short-circuited Ni(111)/Hf0.5Zr0.5O2(111)/Ni(111) capacitor with the film in the ferroelectric Pca2_1 phase, 6 cation planes thick, ordered alloy, fcc Ni strained to fit the film, abrupt single-domain model, polarization counted from cubic fluorite by r²SCAN+rVV10 (remark: not checked against measurements) -> lower principal strain of the electrode to fit the film (positive if tensile) -3.0 %, higher principal strain of the electrode to fit the film (positive if tensile) -0.4 %
a-SiO2 with OH coverage of 4.1 nm⁻², Cl atom (bonded to Zr; one of 4 alike) of intact adsorbed ZrCl4, coverage 0.69 per nm² by HSE06 ΔSCF on r²SCAN+rVV10 geometries (remark: its lab check passed, but had no case like this; one small patch, and a learned potential made the glass; the surface is metastable, as it has a lower form) -> core-level Cl 2p3/2 binding energy (from the vacuum level of the adsorbate-free surface, calibrated to one measured line) 204.10 eV
aqueous-phase reaction [Co(C2H7NO)(H2O)4]²⁺ + C2H7NO → [Co(C2H7NO)2(H2O)2]²⁺ + 2 H2O, ligand, in any protonation state: ethanolamine by ωB97M-V/SMD//B3LYP-D4 with 12 explicit outer waters (remark: this method missed its lab check; the method's mean absolute error on like measurements is 1.8 log units) -> log10 of the binding constant at 25 °C 5.2, standard Gibbs energy of reaction at 25 °C -29.9 kJ/mol
substitutional Rh on one Al site 2.3 Å below the Al-terminated θ-CuAl2(001) surface by rev-vdW-DF2 (remark: this method missed its lab check on pure metals) -> substitution energy (Rh taken from solid Rh, Al returned to solid Al) -0.85 eV, segregation energy (from the like site 4.7 Å deep, negative if this site is favored) -0.01 eV
splitting of the free PbS⁺ molecular ion into a singly charged lead cation and a neutral sulfur atom by ωB97M-V//ωB97X-D3(BJ) (remark: not checked against measurements) -> dissociation energy at 0 K 1.95 eV
CH3CH(CH2)CH3 adsorbed on Al-terminated γ-TiAl(110) by rev-vdW-DF2 -> shortest bond from adsorbate C to surface Al 2.02 Å, C-C bond length within the adsorbate 1.53 Å
V_O plus 2 N replacing 2 neighboring O, near the a-Al2O3/a-InGa3Zn2O8 heterointerface, 0.7 Å into the amorphous Al2O3 from interface 1 by r²SCAN (remark: one site in one model; a metastable level in HSE06; the glass itself may hold the carrier; includes a wider rearrangement of the stack; the same calculation in HSE06 missed its lab check) -> transition level above valence band of amorphous InGa3Zn2O8 (+2/+1) 1.17 eV, transition level above valence band of amorphous InGa3Zn2O8 (+1/0) 1.11 eV
LiPd2Sn (space group Fm-3m, cubic) by RPBE (remark: the lattice has imaginary phonons at 295 K in one or more functionals) -> lattice constant a 6.413 Å [experimental value: a = 6.264 Å (Heusler L21, 300 K, powder XRD)]
pristine TiN(100), reaction [C4H9O3P]H* + Mo(NtBu)2(NMe2)2 → [C4H9O3P]Mo(NtBu)2(NMe2)* + HNMe2 (Mo(NtBu)2(NMe2)2 = bis(tert-butylimido)bis(dimethylamido)molybdenum) at a full inhibitor layer of butylphosphonic acid (bound by BuPO3H2 → PC4H10O3* + ½ H2; 5.6 per nm²), less one molecule per cell,, 1.78 nm² cell, gas at 10 Pa by transition-state theory on rev-vdW-DF2//r²SCAN+rVV10 (remark: not checked against measurements; from a constrained structure, not a true saddle; the final products' energy is unknown; with estimated vibrations) -> log10 of the net rate per site in s⁻¹, ignoring competing reactions (150 °C) -57.1, log10 of the net rate per site in s⁻¹, ignoring competing reactions (250 °C) -47.6, log10 of the net rate per site in s⁻¹, ignoring competing reactions (350 °C) -41.1
a-InGaZnO (In:Ga:Zn = 2:2:1), O atom (bonded to 3 In and 1 Ga; 3.73 Å from the defect) at interstitial H (charge -1; as H on metal; nearest metals In at 1.9 Å, In at 2.0 Å, Ga at 2.8 Å, Ga at 3.0 Å and In at 3.3 Å) by LAK on r²SCAN geometries (remark: such values missed their lab check; a learned potential made the glass; usually not the lowest form at this charge) -> quadrupole coupling C_Q of ¹⁷O 3.56 MHz
gaseous HfCp2⁺, cation of: bis(cyclopentadienyl)hafnium by ωB97M-V//ωB97X-D3(BJ) -> ground-state spin multiplicity 2
polar Pca2₁ ZrO2 with cation-site fractions of 6.25% La and 6.25% Ta, (001) film at +2% biaxial strain, one quasi-random Zr28La2Ta2O64 cell, single domain, axis 1 the long one and 3 along the polarization as counted from fluorite by GGA-PBEsol (remark: not checked against measurements) -> piezoelectric constant d33,f of a clamped film (along its normal) -7.75 pm/V
amorphous-phase Al2O3, θ(F) = 7.2 nm⁻², top Al atom (originally bonded to 2 O and 2 F) carrying 1 CH3 (the surface has 1 F fewer), 1.11 nm² cell by r²SCAN+rVV10 (remark: one patch of a glass that a learned potential made; the surface is metastable, as it has a lower form) -> Bader charge of the Al atom 2.52 e, total Bader charge of the ligands -0.74 e, outward displacement of the Al atom 0.07 Å, length of the Al atom's shortest bond to the surface 1.78 Å, number of the Al atom's remaining bonds to the surface 3
an isolated pair of neutral Br and Ir atoms, lowest electronic state found by scalar-relativistic r²SCAN -> energy of the next electron configuration found above the lowest (1.8 Å apart) 0.53 eV, energy of the next electron configuration found above the lowest (2 Å apart) 0.06 eV, energy of the next electron configuration found above the lowest (2.2 Å apart) 0.10 eV
TiSi (space group Pnma, orthorhombic), isolated 1.3 nm thick (100) slab, 16 atomic layers, both faces Ti-terminated and cut 0.86 Å above the next Si layer, 300 K, current along [001] by r²SCAN (remark: not checked against measurements; very sensitive to the Fermi level) -> ballistic conductance per width (Fermi level shifted by -0.2 eV) 5.84 G₀/nm, ballistic conductance per width (Fermi level shifted by -0.1 eV) 5.27 G₀/nm, ballistic conductance per width (Fermi level shifted by +0.1 eV) 4.34 G₀/nm, ballistic conductance per width (Fermi level shifted by +0.2 eV) 6.59 G₀/nm
gas-phase dissociation MeNO2⁺ → NO2⁺ + CH3, parent molecule: nitromethane by ωB97M-V//ωB97X-D3(BJ) (remark: not checked against measurements) -> dissociation energy at 0 K 1.18 eV
amorphous InGaZnO4 with a low mass density of 5.24 g cm⁻³, Ga atom (with a share of the trapped electrons; neighbours O at 1.84, 2.00 and 2.08 Å; nearest metal Zn at 2.75 Å; 1.44 Å from the defect) at an O vacancy (charge 0; the missing O was bonded to 1 Ga and 2 Zn; nearest metals Ga at 1.4 Å, Zn at 1.6 Å, Zn at 2.4 Å, Zn at 3.2 Å and In at 3.5 Å) by HSE06 on r²SCAN geometries (remark: such values missed their lab check; a learned potential made the glass) -> quadrupole coupling C_Q of ⁷¹Ga -30.7 MHz, field-gradient asymmetry η 0.67
dissociative electron attachment to gas-phase ZrH yielding H⁻ and Zr by PBE0-D3(BJ)//ωB97X-D3(BJ) (remark: not checked against measurements; a ground state's spin is unsure; an atom's spin-orbit lowering may be too small) -> thermochemical threshold energy at 0 K 2.23 eV
gas-phase PCl2⁺ production via e⁻ + PCl2(SH) → PCl2⁺ + SH + 2e⁻ by B2GP-PLYP-D3(BJ)//ωB97X-D3(BJ) (remark: not checked against measurements) -> thermochemical threshold energy at 0 K 11.16 eV
sinoite (Si2ON2), Au(i) by HSE (remark: a lower state may be missing; the carriers may be the host's own; this method missed its lab check on levels) -> zero phonon line (hole capture at charge 0) 3.70 eV, relaxation energy (hole capture at charge 0) 1.11 eV, mean phonon energy (hole capture at charge 0) 69 meV, lower bound on the Huang Rhys factor (hole capture at charge 0) 16.2, classical barrier to nonradiative capture (hole capture at charge 0) 1.51 eV, emission peak if radiative (hole capture at charge 0) 2.59 eV
CH3CCH on Al-terminated Al3Ta(110) by rev-vdW-DF2 (remark: this method missed its lab check) -> adsorption energy (negative if bound) -1.68 eV, formation energy (against CH4(g) and H2(g)) 3.15 eV
InSb (space group F-43m), in tension along [110], other stresses relaxed by RPBE (remark: not checked against measurements) -> engineering tensile strain at the peak stress 25 %
the reaction CH3NHCCH2* → CH2CNHCH2* + H* on Ni(111) by optB88-vdW//rev-vdW-DF2 (remark: not checked against measurements) -> reaction energy (each species adsorbed separately) 0.11 eV
zircon (ZrSiO4), H(O), in the growth that favours it most, with chemical potentials relative to the elements of -0.71 eV for H and -4.64 eV for O by r²SCAN with HSE06 band edges (remark: not checked against measurements) -> formation energy with Fermi level at valence band top (charge +1) -2.58 eV, formation energy with Fermi level at valence band top (charge 0) 2.87 eV, formation energy with Fermi level at valence band top (charge -1) 8.14 eV, formation energy with Fermi level in mid gap 0.64 eV